DFT results

| crystal | space group | system | lab value | method | remark | result |
|---|---|---|---|---|---|---|
| TiVCoAl | - | (110) slab, film thickness ~8 Å | - | r2SCAN meta-GGA | - | maximum local spin moment 2.319 μ_B |
| SrSnS2F (100) | P4/nmm, tetragonal | 5.8 Å thick film | - | r2SCAN meta-GGA | - | work function φ 4.95 eV |
| Ir2Ni8Zn | C2/m, monoclinic | - | - | r2SCAN meta-GGA | - | lattice constant a 12.75 Å; unit cell dimension b 3.595 Å; c lattice constant 5.685 Å |
| ZrVO4 | P2/c, monoclinic | neutral H interstitial, pure-element reservoirs, 24-atom supercell | - | HSE06 hybrid DFT | doubtful: it includes the strain energy of another functional's geometry | defect formation energy 0.14 eV |
| ScIrAl2 (001) | Cmcm, orthorhombic | 3.5 Å thick film | - | HSE06 hybrid DFT | - | work function φ 3.46 eV |
| CdSn2O2Br2 | C2/m, monoclinic | - | - | r²SCAN-L | - | electron band mass 0.46 m₀ |
| Ca2ZnNAs | P21/m | (010) surface, 7.6 Å film | - | HSE06 hybrid DFT | - | surface energy per unit area 0.99 J/m^2 |
| barium cobaltite (BaCoO3) | R-3m, rhombohedral | - | BaCoO3 (hexagonal, chains of face-sharing CoO6 octahedra, P63/mmc): ordered moment = 0.53 μB (for Co, neutron powder diffraction) | HSE06 hybrid DFT | - | maximum local spin moment 1.509 μ_B |
| Ba2SrCaS4 | P2/m, monoclinic | As on the S site (next to 3 Ba, 1 Ca and 2 Sr), 1 out of 16 | - | RS-DDH | - | net spin magnetisation per cell 1 μ_B |
| In3Se2S | P3m1 | neutral Se-on-S antisite (site 2 of 2), 36-atom cell, from the pure elements | - | HSE06+D3(BJ) | doubtful: it includes the strain energy of another functional's geometry | defect formation energy 0.15 eV |
| MgSc3Ni2 | P4/mmm, tetragonal | - | - | MVS | - | density of states within about 0.2 eV of the Fermi energy 0.636 states/eV per atom |
| D1a MoNi4 (100) | - | 11.3 Å thick film | - | r2SCAN meta-GGA | - | work function φ 4.76 eV |
| Ga7P3As2Sb2 | P1, triclinic | neutral Ga vacancy (site 1 of 7), pure-element reservoirs, 28-atom supercell | - | r2SCAN meta-GGA | - | defect formation energy 2.67 eV |
| Hf5RhSb2 | I4/mcm | (101) surface, 9.8 Å film | - | HSE06 hybrid DFT | - | density of states within about 0.2 eV of the Fermi energy 0.629 states/eV per atom |
| Pd3Cu4 | Fmmm, orthorhombic | - | - | r2SCAN meta-GGA | - | density of states within about 0.4 eV of the Fermi energy 0.518 states/eV per atom |
| RbBiF6 | R-3 | - | - | HSE06 hybrid DFT | - | computed max. energy gap near E_F 5.570 eV; computed energy of the lowest unoccupied state relative to the highest occupied state 5.570 eV |
| SnGe11 | P-4m2 | neutral Ge vacancy (site 4 of 6), 24-atom cell | - | r2SCAN meta-GGA | - | mean outward displacement of first-shell atoms from the defect site -0.106 Å; largest host-atom relaxation distance 0.125 Å |
| BaLa3Ag4 | P4/mmm | - | - | WC | - | density of states within about 0.4 eV of the Fermi energy 1.015 states/eV per atom |
| CaPtAs | P-6m2, hexagonal | neutral Pt-on-As antisite defect, pure-element reservoirs, 24-atom supercell | - | r2SCAN meta-GGA | - | defect formation energy 1.68 eV |
| Sc2InAl3N6 | P-3m1, trigonal | Si on the Al site (site 2 of 2), 1 out of 12 | - | HSE06 hybrid DFT | doubtful: it includes the strain energy of another functional's geometry | substitution energy E_sub 2.47 eV |
| CaVB4 | P6/mmm, hexagonal | neutral B vacancy, 24-atom supercell | - | DFT (PBEsol) | - | density of states within about 0.4 eV of the Fermi energy 0.374 states/eV per atom |
| niobium monosulfide (NbS) | P3m1, trigonal | Sc on the Nb site, 1 out of 18 | - | r2SCAN meta-GGA | - | substitution energy E_sub -2.10 eV |
| hcp nickel | P63/mmc, hexagonal | - | Ni (Fm-3m): ordered moment = 0.62 μB (for Ni, neutron scattering) | DFT-LDA | - | density of states within about 0.4 eV of the Fermi energy 1.698 states/eV per atom; spin polarisation in the vicinity of the Fermi level -64.89 %; maximum local spin moment 0.632 μ_B |
| HoMn2Si2 | I4/mmm | - | - | DFT-LDA | - | density of states within about 0.2 eV of the Fermi energy 3.503 states/eV per atom; spin polarisation in the vicinity of the Fermi level -58.31 %; maximum local spin moment 3.641 μ_B |